Relaxed structures from a DFT study of interstitial Mn in As2Se3 (C2/m)

They can include metastable forms and reference structures, such as a clean host or a free molecule. Learned potentials proposed many of the starting structures, and made any amorphous part.

A periodic cell (As20MnSe30, charge +3, atomic moments summing to 3.9 μB), relaxed in r2SCAN+rVV10 with forces of up to 0.12 eV/Å left:
51
Lattice="-0.8078 0 9.4708 6.8407 -9.333 0.0162 6.8407 9.333 0.0162" pbc="T T T"
Mn 6.847 -3.732 0.029
Se 5.026 -5.553 0.245
Se 5.028 -1.913 0.245
Se 11.872 0.049 0.307
Se 5.031 1.822 0.293
Se 5.098 5.6 0.325
As 2.633 -1.914 1.321
As 9.474 3.782 1.34
As 9.683 -3.732 1.438
As 9.548 0.098 1.38
As 2.705 1.769 1.362
Se 7.086 -7.48 2.675
Se 7.086 0.011 2.676
Se 7.099 3.741 2.677
Se 7.101 7.459 2.675
Se 7.053 -3.734 2.755
Se 3.435 -3.733 3.147
Se 3.42 -0.002 3.166
Se 10.26 1.87 3.186
Se 10.283 -1.856 3.301
Se 3.442 3.719 3.282
As 1.167 -0.007 4.038
As 8.025 -5.648 4.075
As 8.026 -1.821 4.077
As 8.005 1.873 4.054
As 8.074 5.6 4.114
As 4.851 -5.645 5.433
As 4.852 -1.822 5.434
As 4.865 1.871 5.449
As 4.792 5.6 5.385
As 11.707 -0.003 5.465
Se 2.594 -1.854 6.209
Se 9.434 3.723 6.224
Se 9.454 0 6.339
Se 2.613 1.864 6.325
Se 9.435 -3.734 6.359
Se 5.79 -7.478 6.83
Se 5.819 -3.733 6.761
Se 5.79 0.013 6.831
Se 5.77 3.74 6.827
Se 5.771 7.459 6.824
As 3.197 -3.735 8.065
As 3.329 0.095 8.126
As 10.17 1.77 8.142
As 10.244 -1.913 8.179
As 3.404 3.778 8.165
Se 1.004 0.044 9.194
Se 7.846 1.817 9.214
Se 7.779 5.598 9.178
Se 7.849 -5.554 9.264
Se 7.851 -1.911 9.264

A periodic cell (As20MnSe30, charge +1, atomic moments summing to 3.8 μB), relaxed in r2SCAN+rVV10 with forces of up to 0.13 eV/Å left:
51
Lattice="-0.8078 0 9.4708 6.8407 -9.333 0.0162 6.8407 9.333 0.0162" pbc="T T T"
Se 5.058 -1.865 0.222
Se 11.894 0.098 0.25
Se 5.044 5.506 0.235
Se 4.969 -5.55 0.273
Se 4.967 1.819 0.276
As 9.708 -4.097 1.241
As 9.717 0.368 1.239
As 2.611 1.771 1.23
As 9.452 3.828 1.24
As 2.701 -1.867 1.411
Mn 8.715 -1.863 2.199
Se 7.226 7.466 2.67
Se 7.053 -7.477 2.762
Se 7.056 3.744 2.761
Se 6.914 -3.678 2.887
Se 6.914 -0.05 2.887
Se 3.469 -3.746 3.19
Se 3.469 0.015 3.192
Se 10.269 1.876 3.196
Se 3.424 3.725 3.179
Se 10.883 -1.874 3.35
As 8.009 -5.622 4.104
As 1.246 0.012 4.097
As 8.013 1.891 4.104
As 8.088 5.589 4.112
As 7.674 -1.861 4.449
As 11.498 -0.149 5.156
As 4.665 5.72 5.161
As 4.919 -5.574 5.475
As 4.768 -1.863 5.454
As 4.911 1.842 5.475
Se 2.619 1.883 6.201
Se 9.466 3.719 6.215
Se 9.343 -3.698 6.266
Se 2.494 -1.865 6.297
Se 9.346 -0.04 6.259
Se 5.731 7.459 6.529
Se 5.754 -7.342 6.912
Se 5.721 -3.684 6.87
Se 5.723 -0.04 6.872
Se 5.747 3.617 6.912
As 3.479 3.64 8.047
As 10.008 -1.869 8.09
As 10.335 1.956 8.057
As 3.308 -3.677 8.167
As 3.304 -0.059 8.169
Se 7.756 -1.868 9.071
Se 7.799 -5.645 9.219
Se 0.933 -0.046 9.205
Se 7.802 1.909 9.219
Se 7.775 5.645 9.221

A periodic cell (As20MnSe30, charge -1, atomic moments summing to 3.8 μB), relaxed in r2SCAN+rVV10:
51
Lattice="-0.8078 0 9.4708 6.8407 -9.333 0.0162 6.8407 9.333 0.0162" pbc="T T T"
Se 5.124 -1.915 0.108
Se 4.955 -5.624 0.196
Se 11.88 0.092 0.212
Se 5.042 1.805 0.251
Se 4.978 5.48 0.267
As 2.706 1.861 1.203
As 9.577 -3.692 1.319
As 9.475 3.723 1.287
As 9.619 -0.088 1.404
As 2.758 -1.981 1.464
Se 6.886 -3.799 2.632
Se 7.11 -7.571 2.743
Se 10.881 -1.853 2.773
Se 7.196 -0.149 2.754
Se 7.13 3.641 2.838
Se 7.363 7.479 2.768
Se 3.589 -3.793 3.146
Se 3.645 -0.004 3.294
Se 10.382 1.802 3.293
Se 3.308 3.945 3.374
As 7.83 -5.654 4.043
As 7.49 -2.09 4.247
As 1.426 -0.009 4.215
As 8.15 1.776 4.171
As 8.138 5.493 4.228
Mn 9.901 -2.994 4.634
As 4.604 -5.635 5.292
As 4.725 -1.818 5.282
As 4.685 1.913 5.305
As 5.493 5.743 5.254
As 11.721 0.013 5.399
Se 9.44 -0.188 6.196
Se 2.469 1.897 6.205
Se 9.212 3.719 6.188
Se 2.447 -1.839 6.276
Se 5.71 -7.428 6.705
Se 5.515 -3.779 6.746
Se 8.907 -3.745 6.683
Se 5.71 0.057 6.656
Se 5.693 3.819 6.753
Se 5.939 7.54 6.815
As 3.295 -3.679 8.083
As 10.096 -1.92 8.089
As 3.277 3.789 8.075
As 3.362 -0.017 8.17
As 10.099 1.829 8.23
Se 7.873 -1.782 9.197
Se 7.791 1.88 9.216
Se 7.814 -5.671 9.26
Se 1.04 0.028 9.253
Se 7.746 5.629 9.391

A periodic cell (As20MnSe30, charge -3), relaxed in r2SCAN+rVV10 with forces of up to 0.14 eV/Å left:
51
Lattice="-0.8078 0 9.4708 6.8407 -9.333 0.0162 6.8407 9.333 0.0162" pbc="T T T"
Se 5.224 5.558 0.043
Se 5.093 -5.563 0.242
Se 5.112 -1.88 0.208
Se 5.138 1.746 0.286
Se 12.004 0.14 0.395
As 2.736 1.873 1.146
As 9.896 -3.593 1.323
As 9.613 -0.009 1.267
As 2.672 -1.854 1.397
As 9.541 3.71 1.421
Se 7.136 -3.743 2.719
Se 7.244 3.649 2.723
Se 7.257 7.471 2.72
Se 7.222 -7.335 2.882
Se 7.212 -0.121 2.874
Se 10.517 -2.003 3.121
Se 3.721 3.824 3.215
Se 3.517 -3.759 3.263
Se 3.547 -0.029 3.263
Se 10.391 1.847 3.3
As 8.109 5.599 4.141
As 1.338 0.154 4.168
As 8.163 1.749 4.163
Mn 9.185 -3.753 4.316
As 7.483 -2.127 4.494
As 7.574 -5.398 4.571
As 4.765 5.519 4.584
As 4.656 2.001 5.182
As 4.663 -5.625 5.38
As 4.625 -1.82 5.363
As 11.692 0.003 5.399
Se 2.426 1.956 6.13
Se 9.421 -0.07 6.248
Se 2.396 -1.875 6.334
Se 9.273 3.704 6.382
Se 5.619 3.783 6.457
Se 5.726 7.472 6.596
Se 9.025 -3.658 6.675
Se 5.668 -0.018 6.742
Se 5.737 -7.44 6.798
Se 5.559 -3.74 6.776
As 10.352 -1.911 7.948
As 3.323 3.832 7.951
As 3.264 -3.738 8.105
As 3.511 -0.033 8.237
As 10.305 1.864 8.295
Se 7.915 -5.71 9.149
Se 8.004 -1.811 9.242
Se 0.994 -0.02 9.315
Se 7.862 1.848 9.291
Se 7.78 5.571 9.344

A periodic cell (As20MnSe30, charge -3, atomic moments summing to 2.4 μB), relaxed in r2SCAN+rVV10:
51
Lattice="-0.8078 0 9.4708 6.8407 -9.333 0.0162 6.8407 9.333 0.0162" pbc="T T T"
Se 5.094 -5.589 0.232
Se 5.092 -1.881 0.229
Se 5.196 5.601 0.222
Se 12.005 0.081 0.306
Se 5.169 1.786 0.283
As 9.799 -3.713 1.271
As 9.687 0.001 1.303
As 2.854 1.864 1.276
As 2.762 -1.907 1.401
As 9.608 3.78 1.426
Se 6.717 -3.734 2.4
Se 7.192 3.621 2.663
Se 7.189 7.574 2.662
Se 7.185 -7.496 2.785
Se 7.185 0.03 2.785
Se 3.406 -3.736 3.25
Se 10.593 -1.955 3.307
Se 3.584 -0.018 3.32
Se 10.424 1.877 3.334
Se 3.764 3.81 3.314
As 7.764 5.598 4.023
As 1.301 0.083 4.109
As 8.145 1.781 4.129
As 7.325 -5.216 4.193
As 7.324 -2.251 4.194
Mn 9.31 -3.734 4.466
As 4.973 5.589 4.716
As 11.64 -0.058 5.341
As 4.78 1.944 5.306
As 4.656 -5.63 5.366
As 4.664 -1.837 5.366
Se 9.418 -0.078 6.277
Se 2.568 1.94 6.263
Se 2.413 -1.854 6.402
Se 9.251 3.715 6.417
Se 5.745 3.778 6.591
Se 5.747 7.431 6.607
Se 5.752 -7.411 6.705
Se 5.752 -0.059 6.704
Se 5.559 -3.738 6.808
Se 8.98 -3.731 6.819
As 10.339 -1.901 8.025
As 3.482 3.769 8.014
As 3.315 -3.733 8.099
As 3.419 -0.02 8.161
As 10.247 1.883 8.192
Se 8.018 -5.652 9.284
Se 8.014 -1.824 9.292
Se 1.085 0.069 9.269
Se 7.919 1.788 9.284
Se 7.793 5.597 9.387

A periodic cell (As20MnSe30, charge +5, atomic moments summing to 2.4 μB), relaxed in r2SCAN+rVV10 with forces of up to 0.16 eV/Å left:
51
Lattice="-0.8078 0 9.4708 6.8407 -9.333 0.0162 6.8407 9.333 0.0162" pbc="T T T"
Se 4.7 -1.863 0.112
Se 4.991 -5.528 0.262
Se 11.924 0.035 0.315
Se 4.986 1.795 0.261
Se 5.088 5.562 0.297
As 2.351 -1.866 1.259
As 2.64 1.814 1.268
As 9.485 3.789 1.287
Mn 6.699 -1.861 1.414
As 9.59 -3.772 1.473
As 9.589 0.033 1.481
Se 6.95 7.467 2.654
Se 7.128 -7.437 2.768
Se 7.134 3.702 2.767
Se 7.219 -3.715 2.916
Se 7.218 -0.018 2.923
Se 3.37 -3.653 3.06
Se 3.369 -0.074 3.054
Se 10.407 1.909 3.221
Se 3.562 3.685 3.194
Se 10.408 -1.869 3.315
As 1.15 -0.035 4.025
As 7.992 5.636 4.043
As 8.283 -5.851 4.301
As 8.286 2.119 4.304
As 8.258 -1.874 4.356
As 4.864 -5.569 5.358
As 4.761 -1.866 5.373
As 11.664 0.076 5.44
As 4.862 1.839 5.359
As 4.83 5.532 5.426
Se 2.538 1.843 6.134
Se 9.381 3.758 6.153
Se 9.455 -3.749 6.32
Se 2.505 -1.869 6.255
Se 9.454 0.011 6.331
Se 5.776 -7.364 6.793
Se 5.683 -3.706 6.8
Se 5.679 -0.026 6.801
Se 5.778 3.634 6.793
Se 5.639 7.464 6.95
As 3.203 -3.794 8.042
As 3.196 0.058 8.034
As 10.33 -1.865 8.183
As 10.207 1.856 8.277
As 3.369 3.742 8.26
Se 0.874 0.102 9.116
Se 7.716 5.491 9.136
Se 7.861 -5.516 9.285
Se 7.863 1.784 9.294
Se 7.783 -1.865 9.358

A periodic cell (As20MnSe30, charge +5, atomic moments summing to 3.8 μB), relaxed in r2SCAN+rVV10 with forces of up to 0.12 eV/Å left:
51
Lattice="-0.8078 0 9.4708 6.8407 -9.333 0.0162 6.8407 9.333 0.0162" pbc="T T T"
Se 4.697 -1.866 0.127
Se 4.976 -5.504 0.254
Se 11.921 0.076 0.342
Se 4.972 1.774 0.254
Se 5.078 5.524 0.325
As 2.342 -1.866 1.268
Mn 6.781 -1.869 1.327
As 2.652 1.825 1.283
As 9.496 3.777 1.298
As 9.621 -3.742 1.403
As 9.62 0.007 1.408
Se 7.115 -7.414 2.744
Se 7.118 3.678 2.741
Se 6.916 7.467 2.661
Se 7.071 -3.697 2.984
Se 7.073 -0.04 2.98
Se 3.331 -3.662 3.065
Se 3.332 -0.072 3.062
Se 10.374 1.916 3.197
Se 3.532 3.683 3.178
Se 10.329 -1.868 3.309
As 1.113 -0.025 4.021
As 7.952 5.621 4.036
As 8.243 -5.789 4.251
As 8.126 -1.869 4.321
As 8.245 2.055 4.254
As 4.876 -5.572 5.397
As 4.79 -1.864 5.408
As 4.876 1.841 5.394
As 11.745 0.068 5.476
As 4.901 5.536 5.457
Se 2.514 -1.868 6.241
Se 2.558 1.871 6.154
Se 9.4 3.726 6.172
Se 9.527 -3.738 6.368
Se 9.53 0.006 6.37
Se 5.801 -7.36 6.832
Se 5.799 3.629 6.829
Se 5.674 -3.704 6.856
Se 5.674 -0.026 6.855
Se 5.819 7.465 6.892
As 3.185 -3.795 8.056
As 3.182 0.062 8.056
As 10.435 -1.866 8.162
As 10.192 1.855 8.229
As 3.35 3.744 8.209
Se 0.857 0.104 9.141
Se 7.699 5.492 9.157
Se 7.872 -5.537 9.265
Se 7.893 -1.866 9.269
Se 7.873 1.802 9.268

A periodic cell (As20MnSe30, charge +7), relaxed in r2SCAN+rVV10 with forces of up to 0.20 eV/Å left:
51
Lattice="-0.8078 0 9.4708 6.8407 -9.333 0.0162 6.8407 9.333 0.0162" pbc="T T T"
Se 8.397 -1.863 0.089
Se 4.966 -5.569 0.19
Se 4.842 -1.866 0.193
Se 4.962 1.838 0.189
Se 11.869 0.073 0.309
Se 5.032 5.527 0.292
As 2.393 -1.868 1.294
As 2.596 1.765 1.278
As 9.438 3.835 1.297
Mn 6.699 -1.866 1.44
As 9.571 -3.866 1.491
As 9.572 0.129 1.496
Se 7.042 7.468 2.567
Se 7.165 -7.469 2.827
Se 7.187 -3.53 2.765
Se 7.183 -0.204 2.769
Se 7.167 3.731 2.824
Se 3.399 -3.66 3.044
Se 3.401 -0.068 3.041
Se 10.473 1.902 3.139
Se 3.628 3.697 3.117
Se 10.537 -1.866 3.169
As 1.202 -0.087 4.053
As 8.038 5.684 4.066
As 8.375 -5.921 4.348
As 8.381 2.186 4.351
As 8.577 -1.869 4.505
As 4.902 -5.582 5.324
As 4.801 -1.866 5.328
As 4.899 1.851 5.322
As 11.709 0.073 5.403
As 4.874 5.531 5.391
Se 2.514 1.83 6.049
Se 9.357 3.774 6.065
Se 9.434 -3.744 6.194
Se 2.554 -1.866 6.196
Se 9.432 0.01 6.196
Se 5.723 -3.737 6.748
Se 5.723 0.006 6.744
Se 5.741 -7.397 6.771
Se 5.742 3.663 6.771
Se 5.626 7.466 6.986
As 3.245 -3.788 8.085
As 3.241 0.049 8.081
As 10.361 -1.87 8.221
As 3.273 3.721 8.249
As 10.114 1.877 8.267
Se 0.911 0.043 9.109
Se 7.752 5.552 9.129
Se 7.818 -5.522 9.279
Se 7.819 1.791 9.284

A periodic cell (As20MnSe30, charge +7, atomic moments summing to 2.4 μB), relaxed in r2SCAN+rVV10 with forces of up to 0.15 eV/Å left:
51
Lattice="-0.8078 0 9.4708 6.8407 -9.333 0.0162 6.8407 9.333 0.0162" pbc="T T T"
Se 4.729 -1.87 0.054
Se 5.011 -5.55 0.223
Se 5.028 1.847 0.229
Se 11.918 0.049 0.291
Se 5.1 5.587 0.273
As 2.33 -1.841 1.15
As 9.491 3.782 1.246
As 2.675 1.858 1.268
As 9.587 -3.736 1.473
Mn 6.673 -1.867 1.454
As 9.578 0.037 1.467
Se 6.943 7.497 2.55
Se 7.2 -7.426 2.723
Se 7.222 3.755 2.711
Se 3.394 -3.62 2.907
Se 7.232 -3.676 2.986
Se 3.385 -0.116 2.965
Se 7.178 -0.071 2.99
Se 10.471 1.982 3.103
Se 3.625 3.68 3.142
Se 10.453 -1.821 3.256
As 8.016 5.707 3.945
As 1.155 -0.049 3.953
As 8.377 -5.836 4.292
As 8.428 2.173 4.309
As 8.339 -1.844 4.384
As 4.913 1.85 5.348
As 4.951 -5.583 5.371
As 4.789 -1.862 5.407
As 4.897 5.557 5.437
As 11.73 0.061 5.484
Se 2.591 1.822 6.104
Se 9.431 3.792 6.068
Se 9.497 -3.759 6.277
Se 2.522 -1.85 6.306
Se 9.476 0.061 6.283
Se 5.698 -3.715 6.834
Se 5.696 -0.011 6.817
Se 5.779 3.646 6.813
Se 5.764 -7.368 6.871
Se 5.701 7.481 6.974
As 3.232 -3.789 8.024
As 3.235 0.113 8.02
As 10.36 -1.873 8.198
As 3.377 3.771 8.243
As 10.19 1.845 8.251
Se 0.89 0.197 9.07
Se 7.718 5.46 9.071
Se 7.864 -5.5 9.31
Se 7.831 1.805 9.285
Se 7.782 -1.854 9.395

A periodic cell (As20MnSe30, charge +7, atomic moments summing to 3.9 μB), relaxed in r2SCAN+rVV10 with forces of up to 0.12 eV/Å left:
51
Lattice="-0.8078 0 9.4708 6.8407 -9.333 0.0162 6.8407 9.333 0.0162" pbc="T T T"
Mn 6.853 -3.732 0.04
Se 5.034 -5.539 0.22
Se 5.028 -1.925 0.227
Se 11.891 0.064 0.298
Se 5.052 1.798 0.286
Se 5.133 5.599 0.302
As 2.59 -1.902 1.334
As 2.695 1.808 1.345
As 9.732 -3.734 1.383
As 9.541 0.058 1.369
As 9.437 3.774 1.357
Se 7.084 -7.457 2.596
Se 7.09 -0.008 2.606
Se 7.106 3.718 2.584
Se 7.099 7.482 2.583
Se 6.994 -3.732 2.709
Se 3.368 -3.726 3.145
Se 3.373 0.046 3.154
Se 10.223 1.824 3.177
Se 3.392 3.744 3.241
Se 10.238 -1.88 3.263
As 7.968 -5.64 4.029
As 7.974 -1.827 4.034
As 1.111 0.012 4.007
As 7.961 1.856 4.031
As 7.985 5.601 4.039
As 4.878 -5.654 5.464
As 4.883 -1.812 5.468
As 11.755 -0.002 5.491
As 4.92 1.868 5.477
As 4.907 5.598 5.483
Se 2.625 -1.851 6.235
Se 2.66 1.856 6.337
Se 9.461 3.72 6.251
Se 9.518 -3.741 6.372
Se 9.495 0.007 6.355
Se 5.819 -3.734 6.825
Se 5.783 -7.469 6.89
Se 5.783 0.002 6.897
Se 5.791 3.719 6.931
Se 5.785 7.478 6.932
As 3.183 -3.735 8.098
As 3.335 0.072 8.139
As 10.29 -1.902 8.168
As 10.174 1.79 8.154
As 3.453 3.763 8.154
Se 0.981 0.066 9.212
Se 7.827 1.801 9.238
Se 7.76 5.596 9.22
Se 7.852 -5.546 9.256
Se 7.847 -1.916 9.264

A periodic cell (As20MnSe30, charge -2, atomic moments summing to 1.3 μB), relaxed in r2SCAN+rVV10 with forces of up to 0.11 eV/Å left:
51
Lattice="-0.8078 0 9.4708 6.8407 -9.333 0.0162 6.8407 9.333 0.0162" pbc="T T T"
Se 5.122 -1.969 0.045
Se 4.928 -5.663 0.168
Se 11.827 0.1 0.256
Se 5.124 1.714 0.289
Se 4.982 5.461 0.355
As 2.801 1.844 1.178
As 9.408 3.723 1.346
As 9.59 -3.676 1.378
As 9.523 -0.106 1.397
As 2.737 -1.952 1.459
Se 6.752 -3.816 2.569
Se 7.127 -7.555 2.723
Se 10.774 -1.866 2.747
Se 7.191 -0.192 2.773
Se 7.104 3.632 2.829
Se 7.347 7.539 2.76
Se 3.478 -3.801 3.217
Se 3.663 0.008 3.317
Se 10.345 1.77 3.268
Se 3.159 4.285 3.618
As 7.607 -5.579 4.02
As 8.122 1.711 4.147
As 1.441 0.05 4.228
As 8.022 5.521 4.245
As 7.589 -2.217 4.293
Mn 9.841 -2.824 4.745
As 4.576 -5.689 5.235
As 4.826 -1.821 5.234
As 5.258 5.912 5.187
As 4.738 1.982 5.332
As 12.081 -0.06 5.467
Se 9.69 -0.597 5.853
Se 2.529 -1.832 6.234
Se 2.514 1.929 6.208
Se 9.192 3.688 6.153
Se 5.76 0.063 6.644
Se 5.728 -7.418 6.747
Se 5.51 -3.838 6.72
Se 8.916 -3.774 6.748
Se 5.669 3.889 6.701
Se 6.107 7.514 6.901
As 3.28 -3.687 7.994
As 10.108 -1.963 8.111
As 3.441 -0.027 8.121
As 3.333 3.803 8.08
As 10.049 1.849 8.293
Se 7.876 -1.764 9.124
Se 7.871 -5.736 9.231
Se 7.728 1.979 9.18
Se 1.085 0.032 9.277
Se 7.731 5.661 9.433

A periodic cell (As20MnSe30, atomic moments summing to 3 μB), relaxed in r2SCAN+rVV10:
51
Lattice="-0.8078 0 9.4708 6.8407 -9.333 0.0162 6.8407 9.333 0.0162" pbc="T T T"
Se 5.108 -1.93 0.055
Se 4.972 -5.664 0.153
Se 5.075 1.784 0.193
Se 11.868 0.078 0.251
Se 4.973 5.445 0.316
As 2.737 1.865 1.187
As 9.586 -3.649 1.356
As 2.73 -1.945 1.418
As 9.573 -0.054 1.364
As 9.469 3.719 1.388
Se 6.784 -3.774 2.563
Se 7.151 -7.512 2.742
Se 7.144 -0.126 2.702
Se 10.816 -1.894 2.762
Se 7.162 3.631 2.829
Se 7.368 7.501 2.786
Se 3.582 -3.787 3.214
Se 3.67 0.014 3.298
Se 10.357 1.779 3.268
Se 3.177 4.239 3.593
As 7.649 -5.575 4.061
As 7.392 -2.071 4.175
As 1.461 0.008 4.225
As 8.136 1.754 4.17
As 8.141 5.521 4.263
Mn 9.853 -2.821 4.739
As 4.553 -5.643 5.236
As 4.714 -1.826 5.216
As 4.716 1.938 5.305
As 5.471 5.769 5.301
As 12.056 -0.061 5.431
Se 9.687 -0.547 5.871
Se 2.432 -1.853 6.24
Se 2.494 1.919 6.198
Se 9.179 3.681 6.174
Se 5.69 0.061 6.65
Se 5.708 -7.456 6.734
Se 5.484 -3.805 6.69
Se 8.883 -3.745 6.717
Se 5.709 3.821 6.771
Se 6.075 7.47 6.916
As 3.274 -3.693 8.047
As 10.109 -1.988 8.128
As 3.386 -0.021 8.096
As 3.277 3.749 8.102
As 10.111 1.834 8.289
Se 7.824 -5.716 9.233
Se 7.88 -1.752 9.151
Se 1.036 0.028 9.31
Se 7.777 1.911 9.28
Se 7.745 5.627 9.419

A periodic cell (As20MnSe30, charge +2, atomic moments summing to 4.6 μB), relaxed in r2SCAN+rVV10 with forces of up to 0.11 eV/Å left:
51
Lattice="-0.8078 0 9.4708 6.8407 -9.333 0.0162 6.8407 9.333 0.0162" pbc="T T T"
Mn 6.846 -3.733 0.027
Se 4.988 -5.591 0.315
Se 4.989 -1.873 0.316
Se 11.873 0.019 0.314
Se 5.032 1.85 0.298
Se 5.116 5.6 0.303
As 9.546 0.06 1.344
As 2.704 1.806 1.326
As 9.719 -3.73 1.378
As 2.614 -1.892 1.363
As 9.452 3.76 1.379
Se 7.084 -7.466 2.692
Se 7.046 -3.734 2.746
Se 7.082 0 2.692
Se 7.072 3.733 2.721
Se 7.07 7.466 2.721
Se 3.422 -3.735 3.19
Se 10.304 -1.853 3.244
Se 3.421 -0.006 3.187
Se 10.26 1.874 3.204
Se 3.462 3.718 3.228
As 8.058 -5.631 4.064
As 8.057 -1.836 4.062
As 1.177 0.009 4.064
As 8.017 1.856 4.081
As 8.054 5.601 4.122
As 4.82 -5.629 5.445
As 4.82 -1.838 5.444
As 11.699 0.012 5.439
As 4.857 1.855 5.421
As 4.819 5.598 5.379
Se 9.453 -3.732 6.315
Se 2.574 -1.854 6.261
Se 9.455 -0.007 6.318
Se 2.614 1.872 6.302
Se 9.414 3.722 6.279
Se 5.792 -7.466 6.814
Se 5.825 -3.733 6.769
Se 5.79 0 6.813
Se 5.8 3.732 6.782
Se 5.798 7.466 6.783
As 3.159 -3.736 8.129
As 10.264 -1.892 8.143
As 3.421 3.757 8.127
As 3.329 0.059 8.163
As 10.169 1.806 8.178
Se 7.887 -5.595 9.19
Se 7.888 -1.874 9.192
Se 1.002 0.015 9.191
Se 7.843 1.848 9.208
Se 7.759 5.6 9.203

A periodic cell (As20MnSe30, charge +4, atomic moments summing to 3.1 μB), relaxed in r2SCAN+rVV10 with forces of up to 0.14 eV/Å left:
51
Lattice="-0.8078 0 9.4708 6.8407 -9.333 0.0162 6.8407 9.333 0.0162" pbc="T T T"
Mn 6.848 -3.733 0.029
Se 5.026 -5.546 0.235
Se 5.027 -1.923 0.233
Se 11.885 0.052 0.302
Se 5.045 1.816 0.287
Se 5.107 5.601 0.322
As 2.621 -1.906 1.318
As 9.463 3.774 1.337
As 9.696 -3.732 1.446
As 9.538 0.095 1.37
As 2.696 1.772 1.353
Se 7.093 -7.468 2.665
Se 7.062 -3.734 2.745
Se 7.091 0.001 2.664
Se 7.106 3.735 2.652
Se 7.11 7.465 2.651
Se 3.413 -3.731 3.134
Se 3.405 0.003 3.166
Se 10.245 1.865 3.184
Se 10.298 -1.851 3.297
Se 3.46 3.715 3.275
As 1.151 -0.003 4.037
As 8.037 -5.642 4.071
As 8.034 -1.825 4.072
As 7.989 1.868 4.051
As 8.058 5.598 4.104
As 4.843 -5.639 5.438
As 4.842 -1.828 5.438
As 4.81 5.601 5.398
As 11.723 0 5.469
As 4.881 1.868 5.455
Se 2.578 -1.852 6.216
Se 9.42 3.719 6.229
Se 9.467 0.007 6.337
Se 2.625 1.858 6.323
Se 9.456 -3.736 6.371
Se 5.784 -7.468 6.842
Se 5.809 -3.732 6.774
Se 5.783 0 6.843
Se 5.769 7.464 6.848
Se 5.767 3.736 6.852
As 3.182 -3.735 8.06
As 3.337 0.095 8.136
As 10.254 -1.903 8.179
As 10.179 1.77 8.153
As 3.415 3.768 8.166
Se 0.989 0.05 9.201
Se 7.832 1.813 9.219
Se 7.766 5.599 9.175
Se 7.851 -5.544 9.272
Se 7.852 -1.919 9.272

A periodic cell (As20MnSe30, charge +6, atomic moments summing to 1.6 μB), relaxed in r2SCAN+rVV10 with forces of up to 0.12 eV/Å left:
51
Lattice="-0.8078 0 9.4708 6.8407 -9.333 0.0162 6.8407 9.333 0.0162" pbc="T T T"
Se 4.71 -1.856 0.073
Se 4.983 -5.552 0.276
Se 11.933 0.011 0.315
Se 4.968 1.824 0.271
Se 5.078 5.583 0.311
As 2.322 -1.863 1.201
As 2.614 1.823 1.257
As 9.467 3.78 1.279
As 9.559 -3.781 1.542
Mn 6.637 -1.868 1.466
As 9.547 0.03 1.56
Se 6.921 7.466 2.558
Se 7.123 -7.48 2.793
Se 7.136 3.737 2.793
Se 7.229 -3.644 2.942
Se 7.249 -0.078 2.922
Se 3.348 -3.617 2.969
Se 3.34 -0.117 2.957
Se 3.591 3.649 3.138
Se 10.435 1.935 3.188
Se 10.454 -1.865 3.338
As 1.122 -0.084 3.977
As 7.966 5.685 3.992
As 8.359 -5.908 4.331
As 8.352 2.175 4.346
As 8.338 -1.881 4.465
As 4.908 1.842 5.348
As 4.899 -5.571 5.352
As 4.766 -1.865 5.42
As 11.67 0.077 5.44
As 4.852 5.546 5.435
Se 2.534 1.835 6.077
Se 9.374 3.772 6.105
Se 9.458 -3.771 6.264
Se 2.511 -1.872 6.33
Se 9.451 0.033 6.297
Se 5.793 -7.352 6.773
Se 5.688 -3.714 6.806
Se 5.682 -0.012 6.807
Se 5.792 3.621 6.781
Se 5.619 7.463 6.976
As 3.178 0.078 8.044
As 3.195 -3.818 8.059
As 10.332 -1.853 8.239
As 10.202 1.826 8.311
As 3.359 3.769 8.296
Se 0.867 0.139 9.046
Se 7.718 5.444 9.075
Se 7.85 -5.468 9.295
Se 7.861 1.733 9.312
Se 7.708 -1.861 9.458

A periodic cell (As20MnSe30, charge +6, atomic moments summing to 3.1 μB), relaxed in r2SCAN+rVV10 with forces of up to 0.24 eV/Å left:
51
Lattice="-0.8078 0 9.4708 6.8407 -9.333 0.0162 6.8407 9.333 0.0162" pbc="T T T"
Se 4.678 -1.866 0.117
Se 4.989 -5.521 0.262
Se 11.912 0.051 0.297
Se 4.984 1.792 0.259
Se 5.071 5.549 0.281
As 2.302 -1.866 1.218
As 2.648 1.821 1.27
As 9.492 3.781 1.286
Mn 6.691 -1.864 1.429
As 9.582 -3.77 1.475
As 9.582 0.033 1.482
Se 6.906 7.467 2.623
Se 7.15 -7.429 2.737
Se 7.154 3.694 2.734
Se 7.208 -3.73 2.926
Se 7.208 -0.004 2.93
Se 3.335 -3.638 3.014
Se 3.334 -0.094 3.009
Se 10.404 1.924 3.199
Se 3.561 3.673 3.177
Se 10.39 -1.869 3.313
As 1.112 -0.042 4
As 7.953 5.639 4.016
As 8.3 -5.853 4.312
As 8.225 -1.873 4.329
As 8.301 2.119 4.312
As 4.906 -5.563 5.382
As 4.806 -1.865 5.412
As 4.905 1.831 5.382
As 11.695 0.072 5.489
As 4.852 5.534 5.47
Se 2.575 1.811 6.095
Se 9.416 3.787 6.113
Se 9.463 -3.764 6.332
Se 2.53 -1.868 6.253
Se 9.466 0.029 6.341
Se 5.768 -7.36 6.85
Se 5.704 -3.707 6.842
Se 5.702 -0.024 6.845
Se 5.769 3.631 6.845
Se 5.673 7.465 6.987
As 3.21 -3.788 8.041
As 3.204 0.052 8.039
As 10.338 -1.865 8.185
As 3.351 3.734 8.239
As 10.19 1.866 8.26
Se 0.867 0.133 9.103
Se 7.711 5.462 9.121
Se 7.845 -5.519 9.302
Se 7.846 1.786 9.308
Se 7.784 -1.866 9.36
